{"formula": "orthorhombic PbZrO3", "sg": "#38", "xc": "r2SCAN", "volume [Å³/atom]": 14.7, "experiment": "volume = 14.36 Å³/atom (diffraction)"}
{"formula": "monoclinic BiCdS2Br", "sg": "#12", "case": "Br(S) defect, 4i Wyckoff site with reduced coordinates (0.08, 0, 0.76)", "xc": "DD-RSH-CAM", "transition level above valence band (+1/-1) [eV]": 2.57, "transition level below conduction band (+1/-1) [eV]": 0.29}
{"formula": "monoclinic Dy4Te3S4", "sg": "#12", "case": "V(S) defect, 4g site at (0, 0.28, 0), under growth conditions most favorable to the defect", "xc": "r2SCAN+rVV10 with HSE06 band edges", "remark": "further charges may be stable", "formation energy with Fermi level in mid gap [eV]": 1.74}
{"formula": "Sr4Cu3Mn2O4S4", "sg": "Ibam", "case": "(010) surface, ending in half a plane of Cu2O2 over Sr2MnS2, CuO2, Sr2MnS2, Cu2O2 and Sr2MnS2", "xc": "r2SCAN", "moment within spheres of topmost atoms (Mn) [μB]": 3.47}
{"formula": "ordered ferroelectric HfZrO4", "sg": "#7", "case": "nitrogen hopping between interstitial positions, q = +3", "xc": "HSE06", "migration barrier (along [1 -1 0]) [eV]": 1.25}
{"formula": "orthorhombic Cu2HgSiSe2S2", "sg": "#42", "case": "P(Si) defect", "xc": "HSE06", "transition level above valence band (+1/0) [eV]": 1.30, "transition level below conduction band (+1/0) [eV]": 0.01}
{"formula": "monoclinic Sr2Ge3O8", "sg": "#12", "case": "As(Ge) defect, Wyck. 2a, frac. coords. 0 0 0, most defect-favoring growth limit", "xc": "r2SCAN with HSE06 band edges", "formation energy with Fermi level at valence band top (charge +1) [eV]": -2.21, "formation energy with Fermi level at valence band top (charge -1) [eV]": 6.45}
{"formula": "Ba3MgGeN4", "sg": "Pnna", "case": "(011) surface, ending in half a plane of MgN2 over Ba", "xc": "r2SCAN", "outer atoms move out from slab middle (Mg) [Å]": -0.24}